According to r2SCAN meta-GGA, a (010) slab of Ba2CaAg2S4 (C2/m, monoclinic) (8.1 Å thick layer) has a γ_surf of 0.86 J m⁻².
At the DFT-LDA level, a (010) slab of InAl3AsSb3 (Cm, monoclinic) (6.5 Å thick layer) (remark: doubtful: it includes the strain energy of another functional's geometry) shows a γ_surf of 0.68 J m⁻².
According to PBEsol+D3(BJ), a freestanding sheet of As2Se3 (P-3m1, trigonal) (1 monolayer) has an effective mass of electrons of 0.10 m₀.
According to HSE06 hybrid DFT, Hf substituting for Sc in ScCuGa2 (P4/mmm) (1 in 8) has a substitution energy E_sub of 0.06 eV.
At the r2SCAN meta-GGA level, P substituting for Si (site 8 of 10) in SnGeSi10 (Pmm2) (1 in 20) shows a substitution energy E_sub of 0.16 eV.
According to r2SCAN meta-GGA, a neutral carbon interstitial (C(i)) in PdNi3Ga3Al (R3, rhombohedral) (32 atoms/cell) has a density of states N(E) averaged over approximately EF ± 0.4 eV of 0.242 states/eV per atom.
According to r2SCAN+rVV10, an iron dopant on a niobium site (FeNb) in Cr3Si-type Nb3Al (site fraction 1/24) has a density of states N(E) averaged over approximately EF ± 0.4 eV of 1.120 states/eV per atom.
At the LAK level, a magnesium dopant on a lead site (MgPb) in alpha-PbO2 (with 25% magnesium) shows a calculated maximum bandgap in the neighbourhood of the Fermi energy of 0.740 eV and a calculated highest occupied to lowest unoccupied eigenvalue gap of 0.000 eV. Experiment gives undoped PbO2 (β, P42/mnm) an optical gap of 1.7 eV.
According to r2SCAN meta-GGA, the (100) surface of Ba8La (I4/mmm) (12.6 Å film) has a density of states N(E) averaged over approximately EF ± 0.2 eV of 2.022 states/eV per atom.
According to HISS, Mn6Co6WGe5 (P-62m, hexagonal) (mid pair) (remark: doubtful: it includes the strain energy of another functional's geometry) has a pair interaction energy (negative = attractive) of 0.515 eV.
At the HSE06 hybrid DFT level, a lanthanum dopant on a titanium site (LaTi) (6-fold site) in α-Ti3C2Si (with 5.56% lanthanum) shows a density of states N(E) averaged over approximately EF ± 0.4 eV of 0.256 states/eV per atom.
According to DFT-LDA, a (100) slab of CrB-type ScSi (4.0 Å thick layer) (remark: doubtful: it includes the strain energy of another functional's geometry) has a γ_surf of 2.07 J m⁻².
At the DFT (PBEsol) level, Ag5AuGe2 (Amm2) shows a calculated energy gap of 0.00 eV.
According to SevenNet-l3i5 (machine-learned potential), a neutral molybdenum interstitial (Mo(i)) in TaMo3Se6Te2 (P1, triclinic) (24-atom cell, chemical potentials of the pure elements) (remark: doubtful: it includes the strain energy of another functional's geometry) has an energy of formation of 1.64 eV.
According to HSE06 hybrid DFT, a neutral Te vacancy (site 3 of 4) in Pb7Se3Te4 (P1) (42-atom cell) has an average nearest-neighbor outward relaxation at the defect site of -0.141 Å and a largest displacement of a host atom of 0.473 Å.
At the DFT (PBEsol) level, Hf6ZrTi2 (P6/mmm, hexagonal) shows an elastic stiffness constant C33 of 234.5 GPa, an elastic stiffness constant C44 of 47.46 GPa, a Poisson's ratio (Hill) of 0.281, an isotropic aggregate VP of 4.113 km/s, a S-wave velocity of the polycrystalline material of 2.271 km/s and an elastic Debye temperature θD of 275.1 K.
At the r2SCAN meta-GGA level, a neutral tellurium antisite on the germanium site (TeGe) in Y3GeTe2 (P-3m1, trigonal) (24 atoms/cell) shows a density of states N(E) averaged over approximately EF ± 0.4 eV of 0.398 states/eV per atom.
At the r2SCAN meta-GGA level, an oxygen dopant on a nitrogen site (ON) in a sheet of AlB2N3 (with 8.33% oxygen) shows a VBM depth below vacuum of 2.24 eV.
At the r2SCAN meta-GGA level, a (11-20) slab of SrAuAg2 (R3m, rhombohedral) (4.7 Å thick layer) shows an average distance from each atom to its closest neighbor of 2.888 Å, a film thickness measured between the outermost atomic centers of 2.461 Å and a shortest interatomic distance of 2.778 Å.
According to HSE06 hybrid DFT, a neutral vanadium antisite on the strontium site in SrAlVO5 (C2/c, monoclinic) (32 atoms/cell) has an average nearest-neighbor outward relaxation at the defect site of -0.113 Å and a largest displacement of a host atom of 0.309 Å.
At the HSE06 hybrid DFT level, a neutral vacant oxygen site (VO) in La3YO6 (P-6m2, hexagonal) (30 atoms/cell) (remark: doubtful: the moment doesn't fit the electron count, so bands are partly filled on this k-mesh) shows a calculated maximum bandgap in the neighbourhood of the Fermi energy of 2.061 eV, a calculated highest occupied to lowest unoccupied eigenvalue gap of 0.000 eV, a net μ_spin per cell of 1 Bohr magnetons and a maximum site-projected spin moment of 0.041 Bohr magnetons.
At the r2SCAN meta-GGA level, a copper dopant on a tin site (CuSn) in 4H-SnS2 (site fraction 1/8) shows a calculated maximum bandgap in the neighbourhood of the Fermi energy of 0.559 eV and a calculated highest occupied to lowest unoccupied eigenvalue gap of 0.000 eV. In the lab, undoped SnS2 (4-layer polytype, P63mc) shows a band gap of 2.22 eV (optical absorption).
According to HSE06 hybrid DFT, a cadmium dopant on a gallium site (CdGa) (5-fold site) in BaPtGa3 (C2/c, monoclinic) (site fraction 1/18) has a density of states N(E) averaged over approximately EF ± 0.4 eV of 0.368 states/eV per atom.
At the DFT (PBEsol) level, Zn2Pt3Si (R-3m, rhombohedral) shows an incompressibility of 186 GPa.
At the SevenNet-0 (machine-learned potential) level, RhCo2Ni (P3m1, trigonal) shows an elastic stiffness constant C44 of 41.63 GPa, a Poisson's ratio (Hill) of 0.378, an isotropic aggregate VP of 5.527 km/s, a S-wave velocity of the polycrystalline material of 2.445 km/s and an elastic Debye temperature θD of 359.5 K.
At the r2SCAN meta-GGA level, a (111) slab of L12 Ni3Ge (Pm-3m, cubic) (8.1 Å thick layer) shows an average distance from each atom to its closest neighbor of 2.468 Å, a film thickness measured between the outermost atomic centers of 6.252 Å and a shortest interatomic distance of 2.462 Å.
At the DFT-LDA level, Hg15BiO16 (Cm, monoclinic) shows a calculated maximum bandgap in the neighbourhood of the Fermi energy of 0.553 eV and a calculated highest occupied to lowest unoccupied eigenvalue gap of 0.000 eV.
According to rSCAN, a neutral vacant silicon site (VSi) in Mg2Si (P4/nmm, tetragonal) (24 atoms/cell) (remark: doubtful) has a density of states N(E) averaged over approximately EF ± 0.4 eV of 0.239 states/eV per atom.
At the HSE06 hybrid DFT level, CeSnBi2 (C2/m, monoclinic) shows a density of states N(E) averaged over approximately EF ± 0.4 eV of 0.742 states/eV per atom.
According to r2SCAN+SOC, an arsenic dopant on a silicon site (AsSi) in HfPtSi (Pnma, orthorhombic) (site fraction 1/8) has a substitution energy E_sub of 0.84 eV.
According to optB88-vdW, a germanium dopant on a gallium site (GeGa) (next to 1 Ga and 3 Pt) in Y3PtGa3 (P-1, triclinic) (site fraction 1/12) has a density of states N(E) averaged over approximately EF ± 0.4 eV of 0.678 states/eV per atom.
At the TM level, Pb2Si (Fm-3m, cubic) shows a V/N of 28.4 Å^3/atom.